Crystal & Space group & Case & experimental value & Functional & Result \\
\hline
Y6AuS5 & C2/m & - & - & r2SCAN meta-GGA & imaginary dielectric function ε_2 (interband only) at 0.5 eV 33; imaginary dielectric function ε_2 (interband only) at 0.75 eV 34; imaginary dielectric function ε_2 (interband only) at 1 eV 34; imaginary dielectric function ε_2 (interband only) at 1.25 eV 30; imaginary dielectric function ε_2 (interband only) at 1.5 eV 23; imaginary dielectric function ε_2 (interband only) at 2 eV 11 \\
Li2PdP2O7 & Imma & - & volume = 11.42 Å³/atom (diffraction) & r2SCAN meta-GGA & volume 12.4 A^3/atom \\
Zr6AgSb2 & P-62m & - & - & r2SCAN meta-GGA & imaginary dielectric function ε_2 (interband only) at 3 eV 12; imaginary dielectric function ε_2 (interband only) at 5 eV 8.3 \\
KBaVF6 & P3m1 & - & - & r²SCAN+U & E_VBM − E_VBM(opposite spin) 3.40 eV; opposite-spin CBM relative to the overall CBM 1.18 eV \\
Ni8RhTe8 & Fm-3m & - & - & r2SCAN meta-GGA & number of electrons in occupied 3d states per Ni atom 8.9; Ni 3d-band center vs. E_F (occupied states) -2.20 eV; number of electrons in occupied 4d states per Rh atom 8.3; Rh 4d-band center vs. E_F (occupied states) -3.26 eV; number of electrons in occupied 5s states per Te atom 1.8; Te 5s-band center vs. E_F (occupied states) -12.48 eV \\
YNiAs2 & P4/nmm & - & - & r2SCAN meta-GGA & imaginary dielectric function ε_2 (interband only) at 0.5 eV 123; imaginary dielectric function ε_2 (interband only) at 0.75 eV 62; imaginary dielectric function ε_2 (interband only) at 1 eV 34; imaginary dielectric function ε_2 (interband only) at 1.25 eV 19; imaginary dielectric function ε_2 (interband only) at 1.5 eV 11; imaginary dielectric function ε_2 (interband only) at 2 eV 11 \\
BaSnH2Cl8 & P-1 & 119Sn Mössbauer spectrum & - & r²SCAN+rVV10 & isomer shift (IS) at the Sn site relative to CaSnO3 or SnO2 0.69 mm/s; Sn Mössbauer ΔE_Q -0.62 mm/s; main component V_zz of the EFG tensor at Sn 6.83 ×10²¹ V/m²; EFG asymmetry parameter η at the Sn site 0.77 \\
Sr3MgIn3 & C2/m & - & - & r2SCAN meta-GGA & mean net atomic charge of Sr from Bader analysis 1.32 e; mean net atomic charge of Mg from Bader analysis 1.13 e; mean net atomic charge of In from Bader analysis -1.69 e \\
Cu5S4 & I-42m & - & - & r2SCAN meta-GGA & stiffness matrix element C11 118 GPa; stiffness matrix element C12 73.5 GPa; stiffness matrix element C13 76.1 GPa; stiffness matrix element C33 123 GPa; stiffness matrix element C44 35.1 GPa; stiffness matrix element C66 35.8 GPa \\
V2NiGa & Immm & - & - & r2SCAN meta-GGA & ρλ figure of merit along the worst transport axis 34.8 ×10⁻¹⁶ Ω m² \\
SrYGa3 & Cmcm & - & - & r2SCAN meta-GGA & main component V_zz of the EFG tensor at Sr -0.60 ×10²¹ V/m²; EFG asymmetry parameter η at the Sr site 0.43; Sr quadrupolar coupling constant C_Q (absolute value) 4.39 MHz; highest-frequency Sr NQR line 0.720 MHz; main component V_zz of the EFG tensor at Y 1.27 ×10²¹ V/m²; EFG asymmetry parameter η at the Y site 0.39 \\
CaBiCr2O8 & F222 & - & - & HSE06 hybrid DFT & computed E_g (direct) 1.08 eV \\
K3NaTc2O8 & C2/m & - & - & r2SCAN meta-GGA & separation of the two highest valence bands in the VBM spin channel 0.05 eV \\
RbAc(SO4)2 & P-1 & - & - & r2SCAN meta-GGA & formation energy per atom -2.31 eV/atom \\
Li3Ce2NpS6 & C2/m & - & - & r²SCAN shifted to the HSE06 gap & index of refraction at 589 nm for light polarized perpendicular to the ab-plane 2.32; 589 nm refractive index along an indicatrix axis inclined at 30° to a 2.61; n(589 nm) at 30° from the b axis 2.72 \\
Cs2Pb2Te3 & C2/c & - & - & r²SCAN+rVV10 & formation energy per atom -0.84 eV/atom \\